Simulation summary

MgZn2O3 (P3m1), Cu_Mg defect (site 1 of 2), site fraction 1/6; B3LYP (remark: doubtful); theoretical widest gap near the Fermi level 2.824 eV [expt.: MgZn2O3 (alloy, P63mc): band gap 3.99 eV (film, optical transmission)]
RhIrO4 (Cmmm), v_Ir[0] defect, calculated in a cell of 24 atoms; PBE; mean outward shift of the defect site's first shell of neighbours 0.096 Å; largest shift of a host atom 0.126 Å
BST50 (Cm), O_i[0] defect, 30 atoms per supercell, pure elements as reference; PBE (remark: doubtful: it includes the strain energy of another functional's geometry); defect formation energy 2.17 eV
HfZrCN (R3m); PBEsol; volume 12.1 Å³ per atom
Ga6PAs3Sb2 (Pmm2), v_Ga[0] defect (site 5 of 6), 24 atoms per supercell, pure elements as reference; PBE; defect formation energy 2.24 eV
Ta2WMoN4 (P-6m2), Hf_W defect, site fraction 1/4; PBE; lattice constant a 2.902 Å; lattice constant c 11.66 Å; mean distance from the doped site to its 6 nearest neighbours 2.210 Å; change in volume per atom 0.828 %
(100) zinc metastannate surface (C2/m), 19.0 Å thick; HSE06@PBE; theoretical smallest direct gap 2.285 eV [expt.: bulk ZnSnO3 (R-3): band gap 3.7 eV (powder, optical absorption)]
HfWO4 (Cmmm); r²SCAN+rVV10 (remark: doubtful: it includes the strain energy of another functional's geometry); energy of formation -2.80 eV per atom
(100) HInO2 surface (Pmn21), 6.7 Å thick; PBE0@PBE; theoretical smallest direct gap 4.125 eV [expt.: HInO2 (Pmn21): optical gap 3.7 eV (at an unstated temperature, by diffuse reflectance, on a powder)]
GeCSi10 (P1), v_Si[0] defect (site 9 of 10), 36 atoms per supercell, pure elements as reference; r²SCAN (remark: doubtful: it includes the strain energy of another functional's geometry); defect formation energy 3.58 eV
(11-20) Si3C surface (P3m1), 6.7 Å thick; r²SCAN; ionization potential 4.85 eV
LaFe4P12 (Im-3), Ni substituting for Fe, 25% Ni; optB88-vdW (remark: doubtful); density of states within about 0.4 eV of the Fermi level 0.224 states/eV per atom